Computed values

TlBiNiMnO6 in Pc by HSE06, on the structure from r²SCAN+U => electronic contribution to the relative permittivity at the HSE06 level 7.22
rhombohedral TeS2 in R-3m, #166 by HSE06, on the structure from r²SCAN+D4 => electronic contribution to the relative permittivity at the HSE06 level 13.65
hexagonal AlN in P6_3mc, #186 by HSE06, on the structure from r²SCAN => electronic contribution to the relative permittivity at the HSE06 level 3.47; vs measured: AlN (zinc blende, F-43m): electronic permittivity 4.2
GeS in R-3m by HSE06, on the structure from r²SCAN+rVV10 => electronic contribution to the relative permittivity at the HSE06 level 11.84; vs measured: GeS (Pnma): electronic permittivity 14.8 (along c)
monoclinic LiBO2 in C2/m, #12 by HSE06, on the structure from r²SCAN => electronic contribution to the relative permittivity at the HSE06 level 2.48
trigonal Ag2SnCl6 in P-31m, #162 by HSE06, on the structure from r²SCAN+rVV10 => electronic contribution to the relative permittivity at the HSE06 level 4.16
cubic GeTe in P2_13, #198 by HSE06, on the structure from r²SCAN+rVV10 => electronic contribution to the relative permittivity at the HSE06 level 33.58; vs measured: GeTe (R3m): electronic permittivity 35 (2e+20 carriers per cm³, p-type)
Sm8Si4O14Te5Se in I41/amd by HSE06, on the structure from r²SCANh => electronic contribution to the relative permittivity at the HSE06 level 5.79
MnPtO4 in P2/c by HSE06, on the structure from r²SCAN+U => electronic contribution to the relative permittivity at the HSE06 level 8.55
orthorhombic PbSc2O4 in Pnma, #62 by HSE06, on the structure from B3LYP => electronic contribution to the relative permittivity at the HSE06 level 5.20
monoclinic Ti3SnO8 in C2/m, #12 by HSE06, on the structure from B3LYP => electronic contribution to the relative permittivity at the HSE06 level 3.91
triclinic Pb4La4Ti7O24 in P1, #1 by HSE06, on the structure from r²SCANh => electronic contribution to the relative permittivity at the HSE06 level 5.64
monoclinic Ge4SiS6 in Cc, #9 by HSE06, on the structure from r²SCAN+rVV10 => electronic contribution to the relative permittivity at the HSE06 level 7.06
cubic SiC3 in F-43m, #216 by HSE06, on the structure from r²SCAN => electronic contribution to the relative permittivity at the HSE06 level 4.03
calciborite (CaB2O4) in Pccn by HSE06, on the structure from r²SCAN => electronic contribution to the relative permittivity at the HSE06 level 2.68
InSb-I by HSE06, on the structure from r²SCAN+rVV10 => electronic contribution to the relative permittivity at the HSE06 level 14.16; vs measured: electronic permittivity 15.7 (cubic)
O1-NiO2 in P-3m1, #164 by HSE06, on the structure from r²SCAN+rVV10 => electronic contribution to the relative permittivity at the HSE06 level 8.99
tetragonal Bi2O(SeO3)2 in P4_2/ncm, #138 by HSE06, on the structure from r²SCAN+rVV10 => electronic contribution to the relative permittivity at the HSE06 level 4.87
tetragonal FeAl2O4 in I4_1/amd, #141 by HSE06, on the structure from r²SCAN+U => electronic contribution to the relative permittivity at the HSE06 level 3.33
PbVO3 in P4mm by HSE06, on the structure from r²SCAN+U => electronic contribution to the relative permittivity at the HSE06 level 5.15
triclinic KAsP2O7 in P-1, #2 by HSE06, on the structure from r²SCAN => electronic contribution to the relative permittivity at the HSE06 level 2.78
SbAsTe2S in P3m1 by HSE06, on the structure from r²SCAN+rVV10 => electronic contribution to the relative permittivity at the HSE06 level 23.25